Simulation summary

When orthorhombic PtCuAl2 in Cmme, no. 67 is calculated with GGA-PBEsol, the V/N is 13.7 Å3/atom.
When tetragonal Fe6InSb in P4/mmm, no. 123 is calculated with HSE06 hybrid DFT, the calculated band-gap energy is 0.00 eV.
As measured, unstrained CdP2 (phase not stated) has a band gap of 2.02 eV. We ran HSE12 on orthorhombic CdP2 (cadmium diphosphide) in Pna2_1, no. 33 ((100) in-plane biaxial strain of +1%) and found that its calculated band-gap energy is 2.39 eV.
When monoclinic Pd2GeO6 in C2/m, no. 12 is calculated with r2SCAN meta-GGA, the directional harmonic mean hole mass ⟨1/m_h*⟩⁻¹ is 2.444 m0.
When SbGaO2S in P4mm is calculated with MACE-MPA-0 (machine-learned potential), the ΔH_f is -1.28 eV atom⁻¹.
We ran DFT-LDA on tetragonal Co6PtPd in P4/mmm, no. 123 (+2.4% [110] uniaxial strain) and found that its DOS within ~0.2 eV of E_F is 1.167 states/eV per atom, its spin polarization ratio near the Fermi energy is -71.42 % and its maximum site-projected spin moment is 1.821 Bohr magnetons.
When orthorhombic In2BSbAs2 in Imm2, no. 44 (+1% [100] uniaxial strain) is calculated with PET-MAD-S 1.6 (machine-learned potential), the V/N is 24.7 Å3/atom.
We ran r2SCAN-L on PtNO2F6 in Cmmm (+1.6% uniaxial strain along [010]) and found that its net magnetic moment μ is 0.10 μ_B/atom.
We ran rSCAN on Fe2TeS6 in P42/mnm (at 15 GPa) and found that its DOS within ~0.4 eV of E_F is 0.429 states/eV per atom, its spin polarization ratio near the Fermi energy is -28.68 % and its maximum site-projected spin moment is 1.382 Bohr magnetons.
When Mg2NiGaO6 in R3 is calculated with GGA-PBEsol, the maximum site-projected spin moment is 0.259 Bohr magnetons.
We ran r2SCAN+rVV10 on monoclinic Sn3O4 (tritin tetroxide) in P2_1/c, no. 14 (-1.5% [001] uniaxial strain) and found that its unit-cell parameter a is 8.156 angstrom, its b lattice parameter is 4.896 angstrom, its cell parameter along the c axis is 5.676 angstrom, its density ρ is 6.184 g cm⁻³, its mean nearest-neighbour (NN) spacing is 2.066 angstrom and its shortest O–X distance (X in the first shell) is 2.060 angstrom.
Experimentally, unstrained Eu4Sb2O (I4/mmm) has a = 4.919, c = 17.124 Å. We ran GGA-PBEsol on tetragonal Eu4Sb2O in I4/mmm, no. 139 ((001) in-plane biaxial strain of +1.6%) and found that its unit-cell parameter a is 4.842 angstrom, its cell parameter along the c axis is 16.34 angstrom, its density ρ is 7.519 g cm⁻³, its mean nearest-neighbour (NN) spacing is 2.728 angstrom, its shortest O–X distance (X in the first shell) is 2.421 angstrom and its maximum distance from O to its first-shell neighbors is 2.421 angstrom.
When cubic NiRhPdGa in F-43m, no. 216 ((001) in-plane biaxial strain of -2%) is calculated with GGA-PBEsol, the net magnetic moment μ is 0.20 μ_B/atom.
We ran HSE06 hybrid DFT on trigonal RbNiO6I in P312, no. 149 (P = 1.5 GPa) and found that its threshold energy for strong absorption (10 per micrometer) is 3.333 eV, its reflectivity at 589 nm is 12.86 %, its refractive index n (λ = 589 nm) is 2.118, its extinction coefficient κ (λ = 589 nm) is 0.000, its refractive index n (λ = 193 nm) is 1.595 and its extinction coefficient κ (λ = 193 nm) is 1.061.
We ran GGA-PBEsol on orthorhombic RuPdNi2B2 in Fmm2, no. 42 ((010) in-plane biaxial strain of -0.8%) and found that its energy difference ΔE with respect to the unstrained lattice is 1.740 meV per atom and its mean in-plane stress (negative in compression) is -3.580 GPa.
Experimentally, PtB (P63/mmc) has a volume of 9.91 Å³/atom (diffraction). We ran HSE06 hybrid DFT on tetragonal PtB (platinum monoboride) in I4_1/amd, no. 141 and found that its V/N is 10.8 Å3/atom.
We ran HISS on monoclinic Ru6Cu2IrCo6 in Cm, no. 8 (-1.6% [001] uniaxial strain) (remark: not the ground state) and found that its net magnetic moment μ is 1.47 μ_B/atom.
We ran HSE06 hybrid DFT on trigonal K2SrMnV2O8 in P-3m1, no. 164 and found that its maximum site-projected spin moment is 4.570 Bohr magnetons.
When Cu5Au5Sn2 in P2 (at 7.5 GPa) is calculated with GGA-PBEsol, the DOS within ~0.4 eV of E_F is 0.281 states/eV per atom.
When Sc2FeGa4Ge2 in I4/mmm is calculated with HSE06 hybrid DFT, the calculated band-gap energy is 0.00 eV.
We ran GGA-PBEsol on tetragonal Hf2Cu2GeSiSb2 in P-4m2, no. 115 and found that its V/N is 17.7 Å3/atom.
When tetragonal Pb2KCuS2F2 in P-4m2, no. 115 (cell parameters taken from Pb2AgCuS2F2) is calculated with r2SCAN meta-GGA, the directional harmonic mean hole mass ⟨1/m_h*⟩⁻¹ is 0.915 m0.
We ran LDA+U on rhombohedral Mg3CrO6 in R3, no. 146 and found that its calculated smallest direct gap is 1.046 eV.
When monoclinic Al8PAs3Sb4 in C2, no. 5 (-0.75% [010] uniaxial strain) is calculated with GGA-PBEsol, the directional harmonic mean hole mass ⟨1/m_h*⟩⁻¹ is 0.229 m0.